Relaxed structures from a DFT study of Ca on Si's site in SiO2 (P3221)

They can include metastable forms and reference structures, such as a clean host or a free molecule. Learned potentials proposed many of the starting structures, and made any amorphous part.

A periodic cell (48 O and 24 Si atoms), relaxed in DD-RSH-CAM with forces of up to 0.19 eV/Å left:
72
Lattice="-4.9196 -8.521 0 -9.8392 0 0 0 0 -10.8317" pbc="T T T"
O -12.06 -6.056 -10.135
O -7.131 -6.057 -10.132
O -9.564 -1.8 -10.144
O -4.661 -1.806 -10.143
O -4.675 -6.781 -9.729
O -9.596 -6.74 -9.738
O -7.112 -2.509 -9.717
O -2.193 -2.475 -9.729
Si -10.997 -6.487 -9.032
Si -6.072 -6.494 -9.027
Si -8.518 -2.24 -9.029
Si -3.601 -2.233 -9.034
O -11.46 -7.828 -8.318
O -6.549 -7.823 -8.295
O -9.008 -3.572 -8.31
O -4.057 -3.574 -8.314
O -5.927 -5.327 -7.955
O -10.872 -5.333 -7.944
O -8.385 -1.084 -7.944
O -3.485 -1.077 -7.946
Si -7.495 -8.517 -7.22
Si -9.949 -4.256 -7.225
Si -4.999 -4.261 -7.227
Si -7.468 -0.003 -7.229
O -13.312 -7.441 -6.525
O -8.433 -7.427 -6.539
O -10.873 -3.158 -6.539
O -5.918 -3.17 -6.533
O -9.052 -4.952 -6.11
O -4.098 -4.967 -6.123
O -6.557 -0.696 -6.124
O -1.685 -0.69 -6.099
Si -13.466 -6.31 -5.418
Si -8.562 -6.299 -5.423
Si -6.093 -2.046 -5.424
Si -1.194 -2.038 -5.419
O -12.077 -6.056 -4.691
O -7.155 -6.054 -4.726
O -9.641 -1.779 -4.704
O -4.715 -1.785 -4.671
O -7.179 -2.517 -4.363
O -9.611 -6.756 -4.317
O -4.699 -6.768 -4.334
O -2.253 -2.519 -4.336
Si -11.006 -6.503 -3.603
Si -6.098 -6.509 -3.626
Si -3.635 -2.253 -3.601
Si -8.562 -2.243 -3.633
O -6.578 -7.851 -2.922
O -11.463 -7.849 -2.893
O -9.032 -3.581 -2.919
O -4.102 -3.6 -2.899
O -10.866 -5.36 -2.504
O -5.957 -5.369 -2.524
O -8.395 -1.102 -2.536
O -3.473 -1.122 -2.493
Si -9.937 -4.276 -1.81
Si -5.028 -4.297 -1.809
Si -7.473 -0.031 -1.81
Si -2.553 -0.025 -1.805
O -13.317 -7.473 -1.099
O -8.392 -7.466 -1.09
O -10.853 -3.193 -1.095
O -5.945 -3.214 -1.096
O -9 -4.974 -0.73
O -4.115 -4.997 -0.712
O -6.563 -0.733 -0.71
O -1.605 -0.7 -0.717
Si -13.461 -6.329 -0.003
Si -8.531 -6.308 -0.006
Si -6.068 -2.066 -0.002
Si -10.977 -2.041 -0.004

A periodic cell (1 Ca, 48 O and 23 Si atoms, charge +2), relaxed in HSE06 with forces of up to 0.13 eV/Å left:
72
Lattice="-4.9196 -8.521 0 -9.8392 0 0 0 0 -10.8317" pbc="T T T"
Si -8.818 -6.568 -10.79
Si -3.711 -6.187 -10.78
Si -10.8 -1.898 -10.539
O -4.561 -1.884 -10.276
O -7.453 -6.019 -10.126
O -12.21 -5.917 -9.929
O -7.029 -2.608 -9.863
O -4.87 -6.638 -9.696
O -9.887 -6.989 -9.608
O -9.464 -1.539 -9.565
O -2.084 -2.332 -9.483
Si -6.307 -6.186 -9.07
Si -3.604 -2.1 -9.005
Si -8.282 -2.522 -8.924
Si -11.201 -6.458 -8.81
O -8.962 -3.909 -8.521
O -6.126 -4.887 -8.159
O -6.628 -7.458 -8.1
O -4.033 -3.345 -8.097
O -3.613 -0.792 -8.057
O -12.268 -7.523 -7.985
Ca -14.343 -8.402 -7.828
O -10.834 -5.449 -7.642
O -7.941 -1.75 -7.452
Si -7.617 -8.369 -7.164
Si -9.785 -4.326 -7.182
Si -4.934 -4.325 -7.226
O -6.566 -1.583 -7.052
O -4.004 -5.573 -6.776
O -12.451 -7.681 -6.555
O -10.574 -3.055 -6.613
O -1.471 -0.621 -6.381
O -8.605 -7.522 -6.247
O -8.793 -4.901 -6.067
O -5.566 -3.692 -5.899
Si -13.158 -6.421 -5.609
Si -6.215 -2.263 -5.519
Si -1.271 -2.013 -5.521
Si -8.465 -6.248 -5.247
O -2.695 -2.429 -4.953
O -6.927 -6.223 -4.811
O -11.941 -5.808 -4.801
O -7.559 -2.384 -4.688
O -4.455 -6.99 -4.596
O -5.09 -1.506 -4.628
O -10.049 -1.75 -4.36
O -9.48 -6.405 -4.013
Si -3.788 -2.095 -3.812
Si -5.817 -6.633 -3.724
Si -8.69 -2.142 -3.575
Si -11.002 -6.166 -3.525
O -4.054 -3.485 -3.065
O -6.332 -7.851 -2.818
O -11.488 -7.504 -2.788
O -5.651 -5.419 -2.703
O -8.88 -3.5 -2.73
O -3.24 -1.097 -2.685
O -11.114 -4.864 -2.58
O -8.329 -0.927 -2.596
Si -4.932 -4.215 -1.946
Si -12.371 -8.388 -1.778
Si -2.397 -0.069 -1.776
Si -9.932 -4.186 -1.719
O -5.969 -3.141 -1.331
O -8.438 -7.75 -0.97
O -13.365 -7.417 -0.955
O -9.321 -5.342 -0.822
O -4.09 -4.826 -0.7
O -10.466 -3.085 -0.693
O -6.508 -0.632 -0.712
O -1.432 -0.654 -0.597
Si -5.998 -2.048 -0.152

A periodic cell (1 Ca, 48 O and 23 Si atoms, charge +1, net moment 1 μB), relaxed in HSE06 with forces of up to 0.11 eV/Å left:
72
Lattice="-4.9196 -8.521 0 -9.8392 0 0 0 0 -10.8317" pbc="T T T"
Si -10.793 -1.979 -10.541
O -7.213 -6.106 -10.304
O -11.99 -5.738 -10.222
O -4.631 -1.784 -10.125
O -7.073 -2.607 -9.855
O -9.674 -6.846 -9.673
O -4.661 -6.465 -9.662
O -2.14 -2.435 -9.567
O -9.504 -1.553 -9.551
Si -6.181 -6.237 -9.127
Si -11.155 -6.541 -9.048
Si -3.603 -2.167 -8.953
Si -8.322 -2.524 -8.9
O -11.99 -7.783 -8.587
O -9.003 -3.924 -8.558
O -6.472 -7.591 -8.26
O -6.165 -4.994 -8.111
O -4.039 -3.472 -8.113
Ca -13.945 -8.21 -7.934
O -3.486 -0.915 -7.946
O -10.925 -5.504 -7.803
O -7.961 -1.812 -7.405
Si -9.912 -4.394 -7.286
Si -7.444 -8.4 -7.214
Si -4.954 -4.419 -7.201
O -6.607 -1.509 -7.017
O -10.673 -3.112 -6.678
O -4.116 -5.705 -6.63
O -8.385 -7.458 -6.345
O -1.368 -0.613 -6.338
O -8.924 -4.914 -6.128
O -5.587 -3.674 -5.937
O -13.151 -8.016 -5.738
Si -1.232 -2.041 -5.556
Si -6.19 -2.23 -5.538
Si -13.381 -6.427 -5.293
Si -8.486 -6.22 -5.315
O -2.635 -2.478 -4.924
O -11.982 -5.841 -4.811
O -7.032 -5.999 -4.687
O -5.011 -1.481 -4.709
O -7.464 -2.363 -4.612
O -9.995 -1.799 -4.403
O -4.59 -6.583 -4.107
O -9.533 -6.525 -4.137
Si -3.792 -2.172 -3.85
Si -11 -6.204 -3.561
Si -8.651 -2.106 -3.574
Si -6.074 -6.425 -3.475
O -4.26 -3.577 -3.205
O -6.528 -7.805 -2.809
O -11.478 -7.522 -2.785
O -8.839 -3.462 -2.742
O -11.03 -4.898 -2.611
O -3.232 -1.28 -2.635
O -8.367 -0.885 -2.57
O -6.051 -5.282 -2.357
Si -5.057 -4.106 -1.903
Si -12.424 -8.321 -1.758
Si -2.443 -0.176 -1.766
Si -9.845 -4.217 -1.746
O -5.912 -2.883 -1.32
O -13.427 -7.272 -1.053
O -8.474 -7.879 -0.951
O -9.065 -5.375 -1.005
O -4.091 -4.683 -0.743
O -1.403 -0.762 -0.658
O -10.383 -3.193 -0.643
O -6.609 -0.507 -0.611
Si -6.04 -1.903 -0.056
Si -8.658 -6.566 -0.043
Si -3.592 -6.034 -0.02

A periodic cell (1 Ca, 48 O and 23 Si atoms), relaxed in HSE06 with forces of up to 0.12 eV/Å left:
72
Lattice="-4.9196 -8.521 0 -9.8392 0 0 0 0 -10.8317" pbc="T T T"
Si -10.837 -1.956 -10.554
O -7.161 -6.118 -10.282
O -11.971 -5.73 -10.263
O -4.698 -1.776 -10.069
O -7.153 -2.607 -9.87
O -9.632 -6.825 -9.701
O -4.623 -6.46 -9.63
O -2.2 -2.439 -9.613
O -9.569 -1.545 -9.549
Si -11.137 -6.578 -9.11
Si -6.141 -6.272 -9.09
Si -8.395 -2.512 -8.906
Si -3.638 -2.191 -8.936
O -11.94 -7.863 -8.758
O -9.067 -3.921 -8.572
O -6.448 -7.639 -8.255
O -6.15 -5.039 -8.06
O -4.041 -3.512 -8.108
O -3.487 -0.947 -7.926
O -10.939 -5.566 -7.832
Ca -13.796 -8.151 -7.743
O -7.987 -1.835 -7.414
Si -9.948 -4.442 -7.299
Si -7.423 -8.438 -7.21
Si -4.921 -4.471 -7.153
O -6.606 -1.591 -7.084
O -10.723 -3.186 -6.656
O -4.088 -5.738 -6.593
O -8.363 -7.488 -6.346
O -1.381 -0.674 -6.327
O -8.926 -4.958 -6.169
O -5.552 -3.67 -5.919
O -13.203 -8.059 -5.685
Si -6.202 -2.234 -5.569
Si -1.262 -2.093 -5.544
Si -13.353 -6.572 -5.258
Si -8.466 -6.241 -5.329
O -2.682 -2.494 -4.924
O -11.975 -5.843 -4.791
O -7.009 -6.005 -4.716
O -7.49 -2.393 -4.666
O -5.049 -1.462 -4.718
O -10.045 -1.889 -4.369
O -9.503 -6.531 -4.14
O -4.537 -6.388 -4.013
Si -3.828 -2.147 -3.855
Si -10.978 -6.181 -3.579
Si -8.644 -2.073 -3.608
Si -6.039 -6.37 -3.485
O -4.289 -3.522 -3.159
O -6.479 -7.769 -2.825
O -11.425 -7.463 -2.722
O -8.765 -3.389 -2.692
O -3.249 -1.206 -2.683
O -10.943 -4.862 -2.638
O -8.342 -0.823 -2.65
O -6.139 -5.228 -2.355
Si -5.095 -4.103 -1.889
Si -12.417 -8.294 -1.777
Si -2.436 -0.124 -1.808
Si -9.797 -4.164 -1.746
O -5.927 -2.884 -1.274
O -8.458 -7.798 -1.009
O -13.444 -7.286 -1.048
O -9.003 -5.276 -0.95
O -4.12 -4.712 -0.752
O -10.416 -3.155 -0.672
O -1.442 -0.738 -0.674
O -6.625 -0.515 -0.637
Si -8.608 -6.517 -0.052
Si -3.591 -6.047 -0.017
Si -6.089 -1.896 -0.028
